According to r²SCAN, Mg2ZnGa3 (Cm) has a ⟨q_Bader⟩(Mg) of 1.55 e, a ⟨q_Bader⟩(Zn) of -0.23 e and a ⟨q_Bader⟩(Ga) of -0.96 e.

According to r2SCAN+rVV10, BaLaSb2S6 (P2_1/c) has a formation energy per atom of -1.4 eV/atom.

At the r²SCAN level, NiIr (P4/mmm) shows a formation energy per atom of 0.1 eV/atom.

At the r²SCAN level, Mg6AuGa2 (Immm) shows an interband contribution to ε2 at 3 eV of 13 and an interband contribution to ε2 at 5 eV of 3.0.

According to HSE, MnC2O4·2H2O (C2/c) has a theoretical lowest direct bandgap of 3.82 eV.

According to r2SCAN+rVV10, BiNpCl2F6 (Pmmn) has a ⟨q_Bader⟩(Bi) of 1.99 e, a ⟨q_Bader⟩(Np) of 3.05 e, a ⟨q_Bader⟩(Cl) of -0.55 e and a ⟨q_Bader⟩(F) of -0.66 e.

At the r²SCAN level, CsAg2VO4 (I-42m) shows a principal component of the electric field gradient at the vanadium site of -2.32 ×10²¹ V/m², an electric field gradient asymmetry η at the vanadium nucleus of 0.00, an absolute value of eQV_zz/h at the vanadium nucleus of 2.92 MHz, a highest V NQR frequency of 0.626 MHz, a principal component of the electric field gradient at the oxygen site of -3.88 ×10²¹ V/m² and an electric field gradient asymmetry η at the oxygen nucleus of 0.51.

According to r²SCAN, Ti2InC (R3m) has a ⟨q_Bader⟩(Ti) of 1.46 e, a ⟨q_Bader⟩(In) of -0.77 e and a ⟨q_Bader⟩(C) of -2.14 e.

According to r²SCAN, Y2NiGe (P21/m) has a plasma frequency ωp of 2.03 eV, a root-mean-square Fermi velocity of 3.78 ×10⁵ m/s, an interconnect figure of merit ρλ of 48.0 ×10⁻¹⁶ Ω m², a plasma frequency along the direction where it is lowest of 0.99 eV, a largest intraband plasma frequency of 2.54 eV and a product of bulk resistivity and mean free path (ρ0λ) along the optimal axis of 31.8 ×10⁻¹⁶ Ω m².

At the r²SCAN level, LaNiRh (Imma) shows a Re εr at 633 nm wavelength of -2.5 and an imaginary part of the dielectric function at 633 nm of 23.

At the r²SCAN level, CaSc2Se3 (Immm) shows a mean Ca Bader volume of 12.9 Å3, a mean Sc Bader volume of 12.0 Å3 and a mean Se Bader volume of 31.6 Å3.

At the r2SCAN+rVV10 level, Na2SbAsTe4 (P2/m) shows a convex hull distance ΔE_hull of 30 meV atom⁻¹, a crystal binding energy relative to isolated atoms of 2.73 eV/atom, a density of 5.26 g/cc and a DFT+SOC formation energy of -0.453 eV/atom.

At the r²SCAN level, Zr3Ni8Al (R3m) shows a ⟨q_Bader⟩(Zr) of 1.50 e, a ⟨q_Bader⟩(Ni) of -0.67 e and a ⟨q_Bader⟩(Al) of 0.84 e.

According to r²SCAN, Ba2Sr6PtIn (Fm-3m) has a Ba local moment of -0.11 μB, a Pt local moment of -0.05 μB and an In local moment of 0.33 μB.

At the r²SCAN level, BaSrZrO4 (I4mm) shows a theoretical lowest direct bandgap of 3.82 eV.

According to r²SCAN, MnGeOS (Pbca) has a formation energy per atom of -1.0 eV/atom.

At the r²SCAN level, Co2FeSi (P4/mmm) shows a total magnetic moment per atom of 1.5 μ_B/atom. Experiment gives Co2FeSi (full Heusler L21, Fm-3m) a saturation moment per atom of 1.488 μB.

At the r²SCAN level, Th2Pd2In (P4/mbm) shows a number of electrons in occupied 6d states per Th atom of 2.7, an EF-referenced center of mass of the occupied Th 6d partial DOS of -2.47 eV, a number of electrons in occupied 5f states per Th atom of 0.5, an EF-referenced center of mass of the occupied Th 5f partial DOS of -1.97 eV, a number of electrons in occupied 4d states per Pd atom of 9.1 and an EF-referenced center of mass of the occupied Pd 4d partial DOS of -3.83 eV.

At the r²SCAN level, La2Zn3Ge (Fmmm) shows a mean La Bader volume of 23.8 Å3, a mean Zn Bader volume of 21.1 Å3 and a mean Ge Bader volume of 27.4 Å3.

At the r2SCAN+U level, V2SiO4 (Pnma) shows a total magnetic moment per atom of 0.0 μ_B/atom.

At the r2SCAN with spin–orbit coupling level, Na2SrMg(PO4)2 (P2_1/c) shows a spin-orbit-induced spin splitting in the valence band of 0.00 meV, a valence-band spin-splitting coefficient α of 0.00 eV Å, a spin splitting ΔCB of 0.00 meV and a conduction band spin splitting parameter αc of 0.00 eV Å.

According to r²SCAN, SrRuRhAs2 (I-4m2) has an absorptive part ε2 of the interband dielectric function averaged from 800 to 2500 nm of 15.

At the r²SCAN level, HoNi9In2 (P4/mbm) shows a total magnetic moment μ_tot excluding 4f electrons of 0.00 μB per formula unit.

At the r²SCAN level, Y2(SO4)3 (C2/c) shows an electron effective mass of 6.10 m0.